O6 Te1 W1 (space group Imma), element: O, face: (1 0 1) by r2SCAN+U => surface V_O formation energy 0.17 eV
CsGaS2-mC16 (010) by r2SCAN+rVV10 => surface formation energy 0.2 J/m^2
In4 Nb5 Ni1 O20 (space group P2/c) by DFT (r2SCAN) => atomic volume 12 Å3/atom
AlV3O6 (space group R-3) by DFT (r2SCAN) => theoretical density 4.64 g cm⁻³, formation energy with respect to competing phases 55 meV atom⁻¹, E_coh 6.23 eV atom⁻¹
Bi16O7SF32 (space group P1), (100) surface by r2SCAN+rVV10 => surface formation energy 0.5 J/m^2
Na2ZrCl6 (space group P42/mnm), (101) surface by r2SCAN+rVV10 => ionisation energy 7.0 eV
hP12-WB2 (space group P63/mmc) by DFT (r2SCAN) => formation energy from the elements -0.3 eV atom⁻¹
Cu2 O4 S1 (space group I41/amd) by r2SCAN+U+rVV10 => calculated energy gap 1.6 eV
Co2 Sc1 Si2 Zr1 (space group P-62m) by DFT (r2SCAN) => average energy of a set of vacancies 2.18 eV
LiMgVO4 (space group I-4) by PBE0 => atomic volume 13 Å3/atom [measured: LiMgVO4 (Cmcm): volume = 10.80 Å³/atom (293 K, diffraction)]
BaSc2IrGe (space group P4/nmm) by DFT (r2SCAN) => formation energy from the elements -0.9 eV atom⁻¹
Al4 Ba1 La4 Li10 O20 Si1 (221) (space group Cm) by DFT (r2SCAN) => surface formation energy 1.2 J/m^2
Fe1 O4 W1 (space group P-1) by r2SCAN+U => magnetic moment 0.0 Bohr magnetons per atom
In1 K1 Se4 Y2 (space group P2/m) by r2SCAN+rVV10 => magnetic moment 0.0 Bohr magnetons per atom
Co1 Y1 (space group R-3m) by DFT (r2SCAN) => theoretical density 5.36 g cm⁻³, formation energy with respect to competing phases -20 meV atom⁻¹, E_coh 4.54 eV atom⁻¹, total DOS at the Fermi energy 0.58 per eV per atom
Ta4NbC5 (space group I4/m) by DFT (r2SCAN) => modulus of elasticity in shear 227 GPa, Young's modulus 555 GPa
Hf2 N8 Nb1 Sc2 Zr3 (space group Cmmm) by DFT (LDA) => magnetic moment 0.0 Bohr magnetons per atom
pyrochlore Sm2Ti2O7 by hybrid DFT (HSE06) => atomic volume 12 Å3/atom
Ti4TaW5N10 (space group Cm) by DFT (r2SCAN) => magnetic moment 0.0 Bohr magnetons per atom
Ga1 Ta1 Te2 (space group P-6m2) by DFT (r2SCAN) => formation energy from the elements -0.1 eV atom⁻¹
Ga1 Na1 Pd2 Se4 (space group I-42d) by hybrid DFT (HSE06) => calculated energy gap 1.6 eV
K1 N30 W19 (space group P-6) by DFT (r2SCAN) => atomic volume 12 Å3/atom
orthorhombic Y2W3O12 (space group Pbcn) by r2SCAN+U => atomic volume 21 Å3/atom
SrCa2SbI3 (space group P4/mmm) by hybrid DFT (HSE06) => calculated energy gap 1.9 eV